First-principles data

Sn in Si(001) exposed to Cl at Δμ_Cl = −0.45 eV by our DFT code (LDA) => specific surface energy 0.798 J/m2, mean surface stress ⟨f⟩ 0.486 N/m, distance to the nearest phase boundary 0.57 eV, energy change upon segregation ΔE$_{seg}$ -0.0952 eV
Hf$_{2}$CO$_{2}$ (space group P-3m1) by DFT-r2SCAN => bulk modulus B 243 GPa
ZnYKTe$_{3}$ (space group Cmcm) by r2SCAN+rVV10 => total magnetic moment per atom 0.00 μB/atom
PdLi$_{2}$O$_{3}$ (space group C2/m) by GW (G₀W₀@r2SCAN) => theoretical E$_{g}$ 3.14 eV [experimental value: band gap = 2.29 eV (UV-vis diffuse reflectance)]
CoGa (B$_{2}$) with Ga richness of 1 by VASP (PBEsol) => {100} facet fraction 34.6 %, area fraction of the dominant facets 45.4 %, work-function variation 515 meV, mean surface stress ⟨f⟩ 2.57 N/m
CsSiN$_{2}$H(010) (space group Cmce) by r2SCAN+rVV10 => VBM depth below vacuum 1.70 eV
ZnYRbTe$_{3}$ (space group Cmcm) by r2SCAN+rVV10 => volume per atom 33.8 Å³ per atom
HfCaCsF$_{7}$ (space group Cmcm) by DFT-r2SCAN => density ρ 4.78 g/cm³, E$_{hull}$ (compound itself excluded from the hull) -8 meV atom⁻¹, cohesive energy 5.52 eV atom⁻¹
NiAs-type CoSb (space group P63/mmc) by DFT-r2SCAN => volume per atom 16.5 Å³ per atom [experimental value: volume = 16.79 Å³/atom (diffraction)]
TiCrO$_{5}$ (space group P4/n), start: r²SCAN by G₀W₀@r2SCAN => G0W0-corrected r2SCAN minimum direct band gap 3.07 eV, G₀W₀/r²SCAN gap difference E$_{g}$(direct) − E$_{g}$(fundamental) 0.22 eV
YSnI (space group R-3m) by r2SCAN+rVV10 => density ρ 5.68 g/cm³, cohesive energy 4.12 eV atom⁻¹, total DOS at the Fermi energy 0.303 per eV per atom
CuPbI$_{3}$ (space group R3m) by r2SCAN+rVV10 => theoretical E$_{g}$ 1.32 eV